{"compound": "Nb2V3Fe", "space_group": "R-3m", "method": "SCAN+rVV10", "calculated band gap [eV]": 0.00}
{"compound": "PbCd2STe2", "space_group": "Imm2", "system": "+1.5% biaxial strain parallel to (001), zero out-of-plane strain", "method": "GLLB-SC", "calculated band gap [eV]": 1.92}
{"compound": "ordered Hf0.5Zr0.5V3Ge2", "space_group": "Amm2", "method": "optB88-vdW", "calculated band gap [eV]": 0.00}
{"compound": "Sr3NiN2O", "space_group": "P4/mmm", "system": "biaxially strained by +1.5% in the (001) plane", "method": "vdW-DF-cx", "calculated band gap [eV]": 0.29}
{"compound": "C2N2S", "space_group": "Cmce", "method": "r2SCAN+D3(BJ)", "calculated band gap [eV]": 4.08}
{"compound": "ordered IrNiCuAl0.5Ga2.5", "space_group": "I4mm", "system": "at 4 GPa", "method": "r²SCAN", "calculated band gap [eV]": 0.00}
{"compound": "MgCd2Te3", "space_group": "C2", "method": "TASK", "calculated band gap [eV]": 1.99}
{"compound": "HfZrTaS6", "system": "2D sheet, in-plane εxx = εyy = +2.4%", "method": "HSE06", "calculated band gap [eV]": 0.00}
{"compound": "Fe5Zn4Si", "space_group": "P4/mmm", "method": "HSE06", "calculated band gap [eV]": 0.00}
{"compound": "Al3N2As", "space_group": "R32", "method": "TASK", "calculated band gap [eV]": 2.76}
{"compound": "BaCdAu2As2", "space_group": "P-3m1", "method": "HSE06", "calculated band gap [eV]": 0.00}
{"compound": "Ni3In2Bi", "space_group": "P6/mmm", "system": "P6/mmm-ordered, unlike-pair fraction 33%", "method": "HSE06", "calculated band gap [eV]": 0.00}
{"compound": "murdochite-type Mg6MnO8", "method": "B3LYP", "calculated band gap [eV]": 4.81}
{"compound": "Sc2VAsO8", "space_group": "I-4", "system": "uniaxial ε_[001] = +2%, ε⊥ = 0", "method": "TASK", "calculated band gap [eV]": 3.35}
{"compound": "C8H8I4", "space_group": "P2_1/c", "system": "constrained to the C8H8Br4 lattice", "method": "HSE06+D3", "calculated band gap [eV]": 3.42}
{"compound": "MnBeZn2S4", "space_group": "I-42m", "method": "HSE06", "calculated band gap [eV]": 3.35}
{"compound": "NaBa2Sr2B3N6", "space_group": "Fmmm", "method": "HSE12", "calculated band gap [eV]": 3.55}
{"compound": "Sc2TiZnN", "space_group": "P4/mmm", "system": "-4.5% axial strain in the [001] direction", "method": "HSE06", "calculated band gap [eV]": 0.00}
{"compound": "vacancy-ordered double perovskite Cs2HfBr6", "space_group": "Fm-3m", "method": "DD-PBE0", "calculated band gap [eV]": 5.68}
{"compound": "RuAl4Ni5", "space_group": "P3m1", "method": "HISS", "calculated band gap [eV]": 0.00}
{"compound": "Ti4CoCu8Al3", "space_group": "P4/mmm", "system": "at 16 GPa", "method": "HSE06", "remark": "doubtful: the cell isn't fully relaxed", "calculated band gap [eV]": 0.00}
{"compound": "COS", "space_group": "R3m", "method": "r2SCAN-L", "calculated band gap [eV]": 5.01}
{"compound": "FeCoNi6", "space_group": "P4/mmm", "method": "PBEsol", "calculated band gap [eV]": 0.00}
{"compound": "post-perovskite MgGeO3", "space_group": "Cmcm", "system": "biaxially strained by -0.5% in the (001) plane", "method": "HSE06", "calculated band gap [eV]": 4.81, "observed": "unstrained MgGeO3 (Pbca): optical gap 5.68 eV (polycrystal, 295 K, diffuse reflectance)"}
{"compound": "As2SO2", "space_group": "C2", "system": "biaxially strained by +3% in the (001) plane", "method": "HSE06+D3", "calculated band gap [eV]": 3.60}
{"compound": "MnIr2Ge", "space_group": "Fm-3m", "method": "HSE06", "calculated band gap [eV]": 0.00}
{"compound": "MgZnPbTiO6", "space_group": "R3", "system": "constrained to the MgZnPbMnO6 lattice", "method": "B1WC", "calculated band gap [eV]": 3.27}
{"compound": "ordered In0.25Al0.625Ga0.125Te0.5S0.5", "space_group": "Cm", "method": "B3LYP", "calculated band gap [eV]": 1.10}
{"compound": "ScPt3Ge", "space_group": "P4mm", "method": "r2SCAN-L", "calculated band gap [eV]": 0.00}
{"compound": "GaBNSb", "space_group": "Cmm2", "system": "constrained to the GaBNAs lattice", "method": "mTASK", "calculated band gap [eV]": 0.54}
{"compound": "WCuNi6", "space_group": "P4/mmm", "method": "HSEsol", "calculated band gap [eV]": 0.00}
{"compound": "LaRu2GeSi", "space_group": "I4mm", "method": "PBEsol+DMFT", "calculated band gap [eV]": 0.00}